First-principles data

HSEsol gives Sn3SeS3Te2 (space group P3m1) a calculated band gap of 0.00 eV.

DFT-PBEsol gives trigonal Zr3TiIn2C2 (space group P3m1) a density of states within about 0.2 eV of the Fermi level of 0.291 states/eV per atom, a shear modulus (Hill average) of 91.01 GPa, a Young's modulus (Hill average) of 221.3 GPa, an elastic constant C11 of 269.4 GPa, an elastic constant C12 of 67.95 GPa and an elastic constant C13 of 64.53 GPa.

DFT-PBEsol gives trigonal BaSrCo4O8 (space group P-3) (+3% uniaxial strain along [0001]) a lattice constant a of 5.211 Å, a lattice constant c of 8.365 Å, a density of 4.969 g/cm³, a mean distance to the nearest neighbour of 1.945 Å, a shortest distance from Sr to its first shell of neighbours of 2.517 Å and a longest distance from Sr to its first shell of neighbours of 2.517 Å.

PET-OMat-S+D3(BJ) (machine-learned potential) gives monoclinic Mg6S5Te (space group C2) a lowest optical phonon at the zone centre (negative if imaginary) of 71.83 cm⁻¹.

DFT-PBEsol predicts that selenospinel CuRh2Se4 (-1.5% biaxial strain in the (100) plane) has a density of states within about 0.4 eV of the Fermi level of 0.436 states/eV per atom, an energy relative to the unstrained cell of 2.733 meV/atom and a mean in-plane stress, positive in tension of -1.619 GPa.

HSE06+D3 predicts that CB4Cl6O (space group R3m) (at 0.5 GPa) has a volume of 21.5 Å³ per atom. Measurements on CB4Cl6O (R3m) at ambient pressure find a volume of 22.69 Å³/atom (292 K, diffraction).

hybrid DFT (HSE06) predicts that monoclinic BaSnAs (space group P21/m) has a calculated band gap of 0.00 eV.

MACE-MPA-0 (machine-learned potential) gives rhombohedral In7Te10 (space group R32) (+1.5% biaxial strain in the (0001) plane) a volume of 40.5 Å³ per atom. Experiment gives unstrained In7Te10 (R32) a volume of 35.52 Å³/atom (diffraction).

PET-MAD-S 1.6 (machine-learned potential) gives tetragonal SrMgAg5 (space group I-4m2) a volume of 20.7 Å³ per atom.

GFN1-xTB (tight binding) predicts that Si3Ge4 (space group C2/m) (at 1 GPa) has a volume of 23.0 Å³ per atom.

PET-OMAD-S (machine-learned potential) gives tetragonal Pb4SnS3Se2 (space group I4/mmm) (at 2 GPa) a volume of 25.5 Å³ per atom.

optB88-vdW predicts that monoclinic Pt2Cu3Au3 (space group Pm) (Pm order with 43% unlike pairs) has a density of states within about 0.2 eV of the Fermi level of 0.420 states/eV per atom and an energy relative to the P2/m order with 67% unlike pairs of 56.94 meV/atom.

rVV10 predicts that trigonal TiZr3S4Se4 (space group P3m1) has a bulk modulus of 40 GPa.

N12 gives Ta2Mn4FeIr (space group Pm) (remark: not the ground state) a density of states within about 0.2 eV of the Fermi level of 1.175 states/eV per atom, a spin polarisation near the Fermi level of -9.59 % and a largest spin moment on one atom of 1.183 μB.

DFT-PBEsol gives Y2ScInN4 (space group Pmm2) a mean electron effective mass of 0.26 electron masses.

hybrid DFT (HSE06) predicts that rhombohedral Ge3Bi2Te6 (space group R-3m) (+3.6% shear strain between [1-100] and [0001]) has a calculated band gap of 0.92 eV. In the lab, unstrained Ge3Bi2Te6 (R-3m) shows a band gap of 0.24 eV (0 K).

PBEsol+DMFT gives tetragonal TiCo4Al3 (space group I4/mmm) (at 9 GPa) a largest lasting moment of a d shell in the paramagnet of 0.221 μB, a largest instantaneous moment of a d shell of 1.581 μB and a mass enhancement of the quasiparticles of 1.440.

DFT (r2SCAN) gives orthorhombic V3GeN (space group Cmcm) (+1.2% biaxial strain in the (001) plane) a longest distance from V to its first shell of neighbours of 2.026 Å and a strain normal to the (001) plane of -0.998 %.

hybrid DFT (HSE06) predicts that hexagonal CsScS2 (space group P63/mmc) (at 1 GPa) has a lattice constant a of 3.852 Å, a lattice constant c of 15.75 Å, a density of 3.972 g/cm³, a mean distance to the nearest neighbour of 2.809 Å, a shortest distance from Cs to its first shell of neighbours of 3.391 Å and a longest distance from Cs to its first shell of neighbours of 3.391 Å.

r²SCAN+D3(BJ) predicts that ZrTi4S10 (space group P-3m1) has a shear modulus (Hill average) of 30.19 GPa, a Young's modulus (Hill average) of 73.06 GPa, an elastic constant C11 of 152.7 GPa, an elastic constant C12 of 30.84 GPa and an elastic constant C13 of 9.58 GPa.

DFT (r2SCAN) gives tetragonal ditantalum boride (Ta2B) (space group I4/mcm) (+3% uniaxial strain along [100], other dimensions held) a calculated band gap of 0.00 eV. Measurements on unstrained Ta2B (C16 (Al2Cu type), I4/mcm) find a band gap of 0 eV (a metal, no gap).

AM05 gives tetragonal UIr2Si2 (space group P4/nmm) (remark: not the ground state) a net magnetic moment of 0.19 μB per atom.

DFT (r2SCAN) gives FePbTeO6 (space group P-31m) (remark: doubtful) a density of states within about 0.4 eV of the Fermi level of 0.297 states/eV per atom, a spin polarisation near the Fermi level of -75.24 %, a largest spin moment on one atom of 1.939 μB and an energy relative to the P312 order of 158.7 meV/atom.

DFT (r2SCAN) predicts that RaPtCl6 (space group R-3m) (+1.5% biaxial strain in the (0001) plane) has a median energy of the optical transitions of 6.216 eV, an energy relative to the unstrained cell of 0.796 meV/atom and a mean in-plane stress, positive in tension of 0.476 GPa.